brucite-type H2CoO2: calculated and measured properties

Lattice constant a
- expt.: 3.195 Å (β, C6 type)
- expt.: 3.173 Å (powder, X-ray diffraction)
- expt.: 3.179 Å (CdI2 type)
- expt.: 3.178 Å (293 K, neutron powder diffraction)
- calculated, rev-vdW-DF2: 3.118 Å
- calculated, r2SCAN+rVV10: 3.12 Å

Highest zone-center phonon (calculated without LO-TO splitting)
- expt.: 3630 cm⁻¹ (powder, 295 K, infrared absorption)
- calculated, rev-vdW-DF2: 3602 cm⁻¹

Formation energy
- expt.: -539.7 kJ/mol, or -1.119 eV/atom (formation enthalpy, pink, 298.15 K)
- expt.: -548.9 kJ/mol, or -1.138 eV/atom (formation enthalpy, 293 K)
- calculated, DFT-HSE06: -1.225 eV/atom
- calculated, rev-vdW-DF2: -0.86 eV/atom
- calculated, DFT-r2SCAN: -1.054 eV/atom
- calculated, r2SCAN+rVV10: -1.083 eV/atom

Lattice constant c
- expt.: 4.66 Å (β, C6 type)
- calculated, rev-vdW-DF2: 4.583 Å
- calculated, r2SCAN+rVV10: 4.512 Å

Density
- expt.: 3.81 g/cm³ (β, C6 type)
- calculated, rev-vdW-DF2: 4 g/cm³
- calculated, DFT-r2SCAN: 3.86 g/cm³
- calculated, r2SCAN+rVV10: 4.058 g/cm³
- calculated, DFT-HSE06: 3.71 g/cm³